Simulation summary

When orthorhombic Au4I5Tl (Cmm2) is calculated with HSE06, the calculated smallest direct band-gap energy Eg,dir is 2.08 eV.
When rhombohedral potassium hexafluoroosmate(V) (KOsF6) (R-3) is calculated with r2SCAN+rVV10, the calculated smallest direct band-gap energy Eg,dir is 2.25 eV.
We ran HSE06 on orthorhombic Cl3TlYb (Pnma) and found that its calculated smallest direct band-gap energy Eg,dir is 2.57 eV.
When rhombohedral CdK4P2 (R-3m) is calculated with r2SCAN, the calculated smallest direct band-gap energy Eg,dir is 1.26 eV.
We ran HSE06 on Mg2BeN2 (P21/c) and found that its calculated smallest direct band-gap energy Eg,dir is 4.09 eV.
When triclinic manganese tribromide (MnBr3) (P-1) is calculated with r2SCAN+rVV10, the calculated smallest direct band-gap energy Eg,dir is 0.80 eV.
We ran r2SCAN on tetragonal CaN2Sn (I-42d) and found that its calculated smallest direct band-gap energy Eg,dir is 1.71 eV. As measured, CaN2Sn (R-3m) has a band gap of 2.3 eV (UV-vis diffuse reflectance).
We ran HSE06 on orthorhombic InK3P2 (Ibam) and found that its calculated smallest direct band-gap energy Eg,dir is 1.57 eV.
When paramelaconite (Cu4O3) is calculated with r2SCAN+rVV10, the calculated smallest direct band-gap energy Eg,dir is 0.73 eV. Experimentally, Cu4O3 (paramelaconite, I41/amd) has a smallest direct gap of 1.37 eV (film, 300 K, UV-Vis-NIR transmission and reflectance).
When orthorhombic Ba2GaLuO5 (Cmcm) is calculated with HSE06, the calculated smallest direct band-gap energy Eg,dir is 4.57 eV, the density is 6.80 g cm⁻³ and the energy relative to competing phases is -10 meV per atom.
We ran HSE06 on PbCO3 (P213) and found that its calculated smallest direct band-gap energy Eg,dir is 5.58 eV. When PbCO3 (Pnma) is measured, the band gap is 4.4 eV.
When Rb3Pd2H3 (I4/mmm) is calculated with HSE06, the calculated smallest direct band-gap energy Eg,dir is 1.77 eV.
When rhombohedral BiSb3Te6 (R3m) is calculated with HSE06, the calculated smallest direct band-gap energy Eg,dir is 0.54 eV. When BiSb3Te6 (alloy, R-3m) is measured, the band gap is 0.17 eV (FTIR absorption edge).
When Li7Cd4In2P7 (Cm) is calculated with r2SCAN, the calculated smallest direct band-gap energy Eg,dir is 0.93 eV.
We ran r2SCAN+rVV10 on RbK2Au3Sb2 (R-3m) and found that its calculated smallest direct band-gap energy Eg,dir is 1.18 eV.
We ran HSE06 on tetragonal thallium tetrathiophosphate (Tl3PS4) (P-421c) and found that its calculated smallest direct band-gap energy Eg,dir is 2.58 eV. Experimentally, Tl3PS4 (Pnma) has a band gap of 2.2 eV (from P K emission and absorption edges, error 0.3 eV, X-ray emission and absorption).
When orthorhombic EuLiO2 (Pnma) is calculated with r2SCAN, the calculated smallest direct band-gap energy Eg,dir is 0.33 eV.
When tetragonal Na5S4Tl (I-42d) is calculated with r2SCAN, the calculated smallest direct band-gap energy Eg,dir is 1.52 eV.
We ran r2SCAN on tetragonal GeMn2O6 (P-421m) and found that its calculated smallest direct band-gap energy Eg,dir is 0.95 eV.
We ran r2SCAN+U on Tl2Mn(H2P2O7)2·2H2O (P-1) and found that its calculated smallest direct band-gap energy Eg,dir is 4.10 eV.
We ran HSE06 on cubic BaO3V (Pm-3m) and found that its calculated smallest direct band-gap energy Eg,dir is 0.86 eV.
We ran HSEsol on monoclinic As3Ba2Cd2 (C2/m) and found that its calculated smallest direct band-gap energy Eg,dir is 0.62 eV, its density is 6.13 g cm⁻³ and its energy relative to competing phases is -3 meV per atom.
When cubic CoNbSi (F-43m) is calculated with HSE06, the calculated smallest direct band-gap energy Eg,dir is 1.91 eV.
When Cs2Rb2BiH (Cmc21) is calculated with HSE06, the calculated smallest direct band-gap energy Eg,dir is 1.20 eV.
When BiCdSbO6 (P312) is calculated with HSE06, the calculated smallest direct band-gap energy Eg,dir is 2.50 eV.
When LaScS3 (Pnma) is calculated with HSE06, the calculated smallest direct band-gap energy Eg,dir is 2.79 eV.
We ran r2SCAN on orthorhombic CuK2O2 (Immm) and found that its calculated smallest direct band-gap energy Eg,dir is 1.31 eV.
When cubic H7IrMg2 (Fm-3m) is calculated with HSE06, the calculated smallest direct band-gap energy Eg,dir is 3.12 eV.
When MnFe2S4 (Pc) is calculated with HSE06, the calculated smallest direct band-gap energy Eg,dir is 2.34 eV and the density is 3.12 g cm⁻³.
We ran HSE06 on LaBiOSe2 (R-3m) and found that its calculated smallest direct band-gap energy Eg,dir is 1.69 eV.
When tetragonal InRbSb2 (P42/ncm) is calculated with r2SCAN+rVV10, the calculated smallest direct band-gap energy Eg,dir is 1.35 eV.
We ran r2SCAN+U on MnF3 (C2/c) and found that its calculated smallest direct band-gap energy Eg,dir is 0.73 eV.